| compound | symmetry | case | experiment | functional | remark | result |
|---|---|---|---|---|---|---|
| RhPd₃ | No. 221 | - | - | GGA-PBEsol | - | bulk modulus B 226 GPa |
| zinc-blende ZnSe | No. 216 | - | bulk modulus = 64.57 GPa | GGA-PBE | - | bulk modulus B 57 GPa |
| cubic diamond (C) | - | - | band gap = 5.45 eV (diamond, undoped) | GGA-PBE | - | calculated energy gap 4.14 eV |
| rock-salt TiN | No. 225 | - | volume = 9.51 Å³/atom (diffraction) | GGA-PBE | - | mean atomic volume 9.6 Å³ per atom |
| AgPt | No. 123 | - | - | GGA-PBEsol | - | density ρ 16.00 g/cm3; mean nearest-neighbour (NN) spacing 2.752 Å; a 2.752 Å; unit cell dimension c 4.150 Å; average distance from the Ag site to its 12 nearest neighbors 2.814 Å |
| Ti₂CuAg | No. 156 | - | - | SevenNet-0 (machine-learned potential) | - | second-order elastic constant C44 29.66 GPa; Hill-averaged Poisson ratio 0.426; aggregate compressional wave velocity VP 4.406 km/s; speed of sound (shear waves, polycrystal) 1.585 km/s; Debye temperature from elastic wave velocities 211.2 K |
| cubic BaF₂ | No. 225 | +3% uniaxial strain along [110], other dimensions held | unstrained BaF2 (Fm-3m): smallest direct gap = 11.0 eV (far-UV reflectance) | HSE06@PBE | - | calculated smallest direct gap 8.820 eV |
| CsCl | F-43m | - | CsCl (Pm-3m): band gap = 8.3 eV | GW (G0W0@PBE) | - | calculated smallest direct gap 7.539 eV |
| cubic Mg₂Si | - | +1.6% uniaxial strain along [111], other dimensions held | - | GGA-PBE | - | strain energy per atom 1.888 meV per atom; axial stress under uniaxial loading (tensile positive) 1.711 GPa |
| wurtzite ZnTe | P63mc | at 3 GPa | ZnTe (F-43m) at ambient pressure: shear modulus = 23.5 GPa, Young's modulus = 61.1 GPa; ZnTe (zincblende, F-43m) at ambient pressure: hole mass = 0.68 m_e (300 K) | GGA-PBEsol | - | reciprocal of the direction-averaged inverse hole effective mass 0.242 m0; Voigt–Reuss–Hill shear modulus 23.58 GPa; Hill-averaged Young's modulus 62.94 GPa; second-order elastic constant C11 97.16 GPa; second-order elastic constant C12 50.91 GPa |
| B1 KCl | - | - | bulk modulus = 18.2 GPa (298 K) | LDA | - | bulk modulus B 24 GPa |
| ScZn | Fd-3m | on the lattice of LiZn | - | r²SCAN | - | density of states within about 0.2 eV of the Fermi energy 1.738 states/eV per atom; Fermi velocity averaged over the Fermi surface 2.100 10⁵ m/s; Drude ħω_p (rms average over x, y and z) 4.737 eV; product of resistivity and electron mean free path, averaged over directions 6.077 10⁻¹⁶ Ω m² |
| CaF₂ | No. 225 | - | band gap = 12.0 eV (298 K) | GW (G0W0@PBE) | - | calculated energy gap 10.62 eV |
| CaCN2 | R-3m | +1.6% biaxial strain in the (0001) plane, other dimensions held | - | GGA-PBE | - | reciprocal of the direction-averaged inverse hole effective mass 0.895 m0; strain energy per atom 3.020 meV per atom; avg. in-plane stress (+ = tension) 1.971 GPa |
| GaBSb₂ | No. 115 | - | - | PET-OMAD-S (machine-learned potential) | - | mean atomic volume 22.7 Å³ per atom |
| NbHfC₂ | No. 164 | - | - | GGA-PBEsol | - | density ρ 10.02 g/cm3; mean nearest-neighbour (NN) spacing 2.295 Å; a 3.177 Å; unit cell dimension c 5.599 Å; average distance from the Nb site to its 6 nearest neighbors 2.282 Å |
| Cr3Si-type V₃Ge | - | on the lattice of V3Si | - | WC | - | density of states within about 0.2 eV of the Fermi energy 1.475 states/eV per atom; maximum local spin moment 0.000 μ_B |
| PbNb2O6 | P-31m | - | PbNb2O6 (Amm2): longitudinal speed of sound = 3300 m/s, or 3.3 km/s (poled piezoelectric ceramic) | PET-MAD-S 1.6 (machine-learned potential) | - | second-order elastic constant C44 36.32 GPa; Hill-averaged Poisson ratio 0.319; aggregate compressional wave velocity VP 5.012 km/s; speed of sound (shear waves, polycrystal) 2.586 km/s; Debye temperature from elastic wave velocities 353.1 K |
| diamond cubic Sn | - | +3% biaxial strain in the (001) plane | - | GGA-PBE | - | density of states within about 0.2 eV of the Fermi energy 0.123 states/eV per atom; strain energy per atom 10.34 meV per atom; avg. in-plane stress (+ = tension) 1.444 GPa |
| ordered Cs₀.₂₅Li₀.₇₅F | No. 221 | - | - | GGA-PBEsol | - | mean clamped-ion dielectric constant 2.198; directionally averaged long-wavelength refractive index 1.483; ne − no 0.000 |
| SnS | No. 131 | - | SnS (orthorhombic, Pnma): density = 5.22 g/cm³ (298 K) | GGA-PBEsol | - | density ρ 4.910 g/cm3; mean nearest-neighbour (NN) spacing 2.666 Å; a 3.602 Å; unit cell dimension c 7.861 Å; average distance from the Sn site to its 4 nearest neighbors 2.666 Å |
| K7NaS4 | P-43m | - | - | GGA-PBEsol | - | mean atomic volume 31.8 Å³ per atom |
| CsCl-type AuMg | - | - | - | TPSS | - | density of states within about 0.4 eV of the Fermi energy 0.282 states/eV per atom |
| cubic CdSe | No. 216 | -0.5% biaxial strain in the (001) plane | unstrained CdSe (P63mc): bulk modulus = 53 GPa | GGA-PBEsol | - | bulk modulus B 52 GPa |
| PtHfSi | No. 216 | - | - | PET-OMat-S (machine-learned potential) | without LO-TO splitting | highest-frequency Γ mode without LO–TO splitting 258 1/cm |
| ZnAg | No. 227 | - | ZnAg (phase not stated): band gap = 0 eV (metallic, no gap) | r²SCAN | - | calculated energy gap 0.00 eV |
| Al₂InAs₂Sb | No. 119 | - | - | RPBE | - | mean atomic volume 28.3 Å³ per atom |
| VTaN₂ | No. 187 | - | - | r²SCAN | without LO-TO splitting | highest-frequency Γ mode without LO–TO splitting 654 1/cm |
| HfGeO₄ | No. 109 | - | - | GGA-PBE | - | formation energy from the elements -2.44 eV per atom |
| cristobalite-like BPO₄ | - | - | volume = 10.38 Å³/atom (diffraction) | GGA-PBEsol | - | mean atomic volume 10.7 Å³ per atom |
| zinc-blende BeS | - | +1.5% uniaxial strain along [111] | - | GGA-PBE | - | lowest ω_opt(Γ) (< 0 if imaginary) 540.0 1/cm |
| 2H-SiC | P63mc | +1% biaxial strain in the (10-10) plane | unstrained SiC (cubic, F-43m): smallest direct gap = 6.0 eV (300 K) | GGA-PBE | - | calculated smallest direct gap 3.888 eV |